intermetallic ScTi₂Co₄Sn (I4/mmm); r2SCAN; ρ 7.22 g/cm^3; cohesive energy per atom 4.86 eV/atom; density of states at the Fermi energy 0.335 per eV per atom
cesium zinc aluminum selenide CsZnAlSe₃ (C222₁); r2SCAN; calculated band gap 3.18 eV
rubidium lutetium tungsten oxide RbLuW₂O₈ (C2/c); HSE06; cell volume per atom 13.2 A^3/atom
yttrium beryllium silicide YBe₂Si₂ (C2/m), no spin; r2SCAN; cell volume per atom 14.7 A^3/atom
RbBF₄ (I4₁/amd); PBE; cell volume per atom 16.2 A^3/atom [experiment: RbBF4 (Pnma): volume 15.61 Å³/atom (diffraction)]
TiTa2CAs (Cmcm); r2SCAN; ρ 11.59 g/cm^3; decomposition energy ΔE_d (compound minus competing phases) 73 meV atom⁻¹; cohesive energy per atom 6.99 eV/atom; density of states at the Fermi energy 0.46 per eV per atom
potassium chromium fluoride KCrF₄ (P4/mmm); r2SCAN with spin-orbit coupling in second variation; μ_orb of the most magnetic atom (r2SCAN) -0.029 μB
chromium chloride CrCl₂ (Pnnm), double counting: following, kelvin: 600; PBEsol+DMFT at 600 K, paramagnetic; paramagnetic DFT+DMFT gap 1.7 eV; largest persistent on-site moment along one axis in the paramagnetic DMFT solution 3.9 μB; largest single-axis instantaneous local moment from dynamical mean-field theory 4.00 μB
BPS3 (P212121); r2SCAN+rVV10; ρ 2.00 g/cm^3; cohesive energy per atom 4.14 eV/atom
CoOF (Cm); r2SCAN+U+rVV10; ρ 4.59 g/cm^3; decomposition energy ΔE_d (compound minus competing phases) 262 meV atom⁻¹
FeSi (P21/c), no spin; r2SCAN; ρ 6.57 g/cm^3; cohesive energy per atom 4.85 eV/atom; density of states at the Fermi energy 0.418 per eV per atom [experiment: FeSi (cubic, P213): density 6.09 g/cm³]
cobalt vanadium oxide Co₃V₃O₈ (R-3m); r2SCAN; magnetic moment 0.00 μB per atom
MgBeSiO4 (I-4); PBE; magnetic moment 0.00 μB per atom
barium thorium bromide BaThBr₆ (C2/c); HSE06; calculated band gap 4.93 eV
rubidium gadolinium sulfide RbGd₃S₅ (Cmcm); PBE; ρ 4.92 g/cm^3; decomposition energy ΔE_d (compound minus competing phases) 43 meV atom⁻¹; cohesive energy per atom 4.97 eV/atom
thallium chromium bromide TlCrBr₃ (C2/c); r2SCAN+rVV10; maximum altermagnetic spin splitting 0.16 eV; average altermagnetic spin splitting 0.057 eV; energy gain of the most stable altermagnetic configuration over the lowest non-altermagnetic one 0.0 meV per magnetic atom